Calculated properties

At the DFT-HSE06 level, MnTcO₃ (R3̄) shows a HSE06 band gap of 2.81 eV.

According to r2SCAN+U, FeO2 (P21/c) has a volume per atom of 10.9 Å3/atom. Experiment gives FeO2 (P1) a volume of 14.21 Å³/atom (diffraction).

According to DFT-r2SCAN, Si₃ON₃H (Pm) has a ρ of 2.20 g/cm^3, a signed distance to the hull of all other phases (positive above) of 46 meV per atom and a cohesive energy of 5.57 eV per atom.

According to r2SCAN+rVV10, MgMn₂P₂ (P3̄m1) has a calculated direct gap E_g^dir of 0.94 eV.

At the DFT-HSE06 level, Li₂CoInO₄ (C2/m) shows a calculated direct gap E_g^dir of 4.51 eV and a ρ of 5.55 g/cm^3.

At the DFT-r2SCAN level, Ta₅NbMn₆C₂ (I4₁md) shows a net magnetic moment μ of 0.32 Bohr magnetons per atom.

At the r2SCAN+rVV10 level, KAs₂Te (Pnma) shows a calculated bandgap of 0.92 eV.

At the r2SCAN+rVV10 level, Li₂SnSe₃ (P3̄1m) shows a formation energy of -0.92 eV per atom.

At the DFT-HSE06 level, MnGaAlTe₄ (I4̄) shows a HSE06 band gap reduction on ferromagnetic spin alignment of 0.50 eV and a HSE06 band gap in the ferromagnetic state of 1.08 eV.

At the DFT-r2SCAN level, LaY₃O₆ (R3) shows a net magnetic moment μ of 0.00 Bohr magnetons per atom.

At the DFT-PBE level, GdPd₇Si (F4̄3m) shows a ρ of 10.08 g/cm^3, a signed distance to the hull of all other phases (positive above) of 121 meV per atom, a cohesive energy of 4.33 eV per atom and a total density of states (TDOS) at E_F of 0.48 per eV per atom.

At the DFT-r2SCAN level, CaZn9O10 (Cm) shows a volume per atom of 12.2 Å3/atom.

At the r2SCAN+U level, CdMn2O4 (I41/a) shows a net magnetic moment μ of 1.14 Bohr magnetons per atom.

According to PBE+U, Ba₂CrOsO₆ (P6₃mc) has a ρ of 7.35 g/cm^3.

According to DFT-PBE, Hg₂CdO₂(SO₄) (P1̄) has a formation energy of -0.97 eV per atom.

At the DFT-r2SCAN level, CdAl₂SeS₃ (R3̄m) shows a volume per atom of 20.3 Å3/atom.

According to DFT-HSE06, RbBaCuC₄ (I4mm) has a calculated direct gap E_g^dir of 3.55 eV and a ρ of 3.20 g/cm^3.

At the r2SCAN+U+rVV10 level, KMn₄O₈ (C2/m) shows a formation energy of -1.91 eV per atom.

At the r2SCAN+rVV10 level, K2NiTe2 (Immm) shows a net magnetic moment μ of 0.00 Bohr magnetons per atom.

At the DFT-r2SCAN level, UAsTe (P4/nmm) shows a formation energy of -1.01 eV per atom.

According to DFT-r2SCAN, CsPtBr₃ (Pm3̄m) has a G of 22 GPa and a Young modulus of 57 GPa.

According to r2SCAN+U, Bi₂VO₅ (I4mm) has a formation energy of -1.77 eV per atom.

At the HSEsol level, Rb2WCl6 (I4/mmm) shows a net magnetic moment μ of 0.00 Bohr magnetons per atom.

At the DFT-PBE level, BaCuVS₄ (P4/nbm) shows a volume per atom of 25.4 Å3/atom.